Calculations on a neutral N interstitial in rock-salt LaSe (space group Fm-3m) (32-atom cell) with rev-vdW-DF2 yield an electronic density of states near the Fermi level (within about 0.4 eV) of 0.439 states/eV per atom.
Calculations on a 2D sheet of LiO4Br with DFT (PBEsol) yield a lattice constant a of 4.408 Å and a separation of the outermost nuclei along the surface normal of 1.902 Å.
Calculations on MoGe (space group P6/mmm) with PET-MAD-S 1.6 (machine-learned potential) yield a volume of 17.8 Å³/atom.
With r2SCAN meta-GGA, we obtain for neutral antisite phosphorus on the aluminum sublattice (P_Al) (site 3 of 4) in In2Al4NP5 (space group P1, #1) (24-atom cell) a net μ_spin per cell of 0.053 Bohr magnetons and a largest atomic spin magnetic moment of 0.004 Bohr magnetons.
Calculations on a thin film exposing the (100) face of WP (about 11 Å thick, with Sb for the outermost P) with DFT (PBE) yield a calculated electronic band gap of 0.00 eV.
Calculations on O substituting for N (next to 3 Nb and 3 Zr) in HfZr2NbN4 (space group P-6m2) (1 in 16) with DFT (PBE) (remark: doubtful: it includes the strain energy of another functional's geometry) yield a substitution energy E_sub of -1.18 eV.
Calculations on a sheet of HfSe2 (under +1% of biaxial strain in its plane) with DFT (PBE) yield a conduction band minimum below the vacuum level of 4.90 eV.
With PBEsol+D3(BJ), we obtain for GaAlN2 (space group P3m1) (remark: doubtful: it includes the strain energy of another functional's geometry) an enthalpy of formation of -1.04 eV per atom.
Calculations on a tellurium atom occupying a selenium lattice site (Te_Se) (site 1 of 2) in ordered In0.75Ga0.25Se0.5S0.5 (space group P3m1, #156) (1 in 8) with PBE+D3(BJ) yield a lattice constant a of 3.898 Å, a lattice constant c of 16.42 Å, a mean dopant-site bond length (CN = 3) of 2.786 Å and a ΔV_atom/V_atom of 1.510 %.
Calculations on a neutral C interstitial in NbMoAlC (space group P-6m2) (32-atom cell) with LAK yield an electronic density of states near the Fermi level (within about 0.4 eV) of 0.435 states/eV per atom.
With DFT-LDA, we obtain for the (101) facet of Na2Au (space group I4/mcm, #140) (10.9 Å film) a surface energy γ of 0.50 J/m².
Calculations on InAlO3 (space group R3c) with DFT (PBE) (remark: doubtful) yield a directional harmonic mean hole mass ⟨1/m_h*⟩⁻¹ of 2.675 m₀.
With PET-OMat-S (machine-learned potential), we obtain for a boron atom occupying a beryllium lattice site (B_Be) (site 3 of 3) in Be3Te2S (space group Cc, #9) (1 in 18) a substitution energy E_sub of 2.69 eV.
Calculations on a cadmium atom occupying a thallium lattice site (Cd_Tl) in TlIn (space group R-3m, #166) (6.25% Cd) with DFT (PBE) yield an electronic density of states near the Fermi level (within about 0.4 eV) of 0.667 states/eV per atom.
With r2SCAN+rVV10, we obtain for a 2D sheet of TaS2 (space group R-3m, #166) (1 layer) an electron work function of 5.14 eV. Experimentally, TaS2 (P63/mmc) has a work function of 5.6 eV.
With rev-vdW-DF2, we obtain for a thin film exposing the (110) face of RuIrSi2 (about 15 Å thick) an electronic density of states near the Fermi level (within about 0.2 eV) of 0.462 states/eV per atom.
With optB88-vdW, we obtain for rock-salt HfN (space group Fm-3m, #225) an electronic density of states near the Fermi level (within about 0.2 eV) of 0.309 states/eV per atom and an average Fermi velocity of 10.85 10⁵ m/s.
Calculations on a thin film exposing the (0001) face of Mn3Ir (about 8 Å thick, with Mg for the outermost Mn) with DFT (PBEsol) yield a mean distance to the closest neighbouring atom of 2.438 Å, a separation of the outermost nuclei along the surface normal of 6.938 Å and a minimum distance d_min from a substitution site to any atom in the rest of the slab of 2.642 Å.
Calculations on a sheet of SnBiSbTe4 (space group R3m) (1 layer) with DFT-LDA yield an ionization potential of 5.24 eV.
With DFT (PBEsol), we obtain for the (0001) facet of Mo3InSe3 (space group P63/m, #176) (11.2 Å film) an electron work function of 4.54 eV.
Calculations on a 2D sheet of ZrSnSe2Te2 (space group Pm, #6) (1 layer) with PBE+D3(BJ) (remark: doubtful) yield an electron work function of 5.34 eV.
Calculations on the (11-20) surface of SrIn2As2 (space group P63/mmc) (8.6 Å film) with PET-OMAD-S (machine-learned potential) yield a surface energy γ of 0.68 J/m².
With DFT (PBEsol), we obtain for the (11-20) facet of wurtzite InN (space group P63mc, #186) (5.3 Å film) a surface energy γ of 1.49 J/m².
Calculations on CuAu-ordered In0.5Ga0.5P with WC (remark: doubtful: it includes the strain energy of another functional's geometry) yield an enthalpy of mixing ΔH_mix from the F-43m end members GaP and InP of 24.02 meV/atom.
Calculations on the (0001) facet of C40 NbGe2 (9.1 Å film) with DFT (PBE) yield an electron work function of 4.22 eV.
Calculations on the (110) facet of chalcopyrite AgGaS2 (space group I-42d, #122) (6.1 Å film) with rev-vdW-DF2 yield an ionization potential of 6.19 eV.
Calculations on the (001) facet of Fe4Ni (space group I4/mmm, #139) (21.3 Å film) with DFT (PBE) yield a surface energy γ of 2.42 J/m².
With SCAN, we obtain for Hf2Ti3CN4 (space group R-3m, #166) an electronic density of states near the Fermi level (within about 0.4 eV) of 0.357 states/eV per atom.
With rev-vdW-DF2, we obtain for a bromine atom occupying a selenium lattice site (Br_Se) in WSSe (space group P-3m1, #164) (1 in 8) a calculated largest gap near E_F of 0.360 eV and a calculated highest occupied to lowest unoccupied eigenvalue gap of 0.000 eV. In experiments on WSSe (P3m1), the optical gap is 1.89 eV (film, 1 layer, 4 K, reflectance contrast and photoluminescence).
With PBE+D4, we obtain for a sheet of Bi3SbTe6 (space group Cm) (2 layers) a cleaving energy of 0.46 J/m².
With DFT (PBE), we obtain for the (100) facet of ordered Cd0.8Hg0.2Te (space group Imm2, #44) (9.4 Å film) a conduction band minimum below the vacuum level of 4.07 eV.
Calculations on a 2D sheet of orthorhombic GeS (2 layers) with rev-vdW-DF2 yield a conduction band minimum below the vacuum level of 3.68 eV. When GeS (Pnma) is measured, the electron affinity is 4.11 eV (photoemission ionisation energy minus band gap).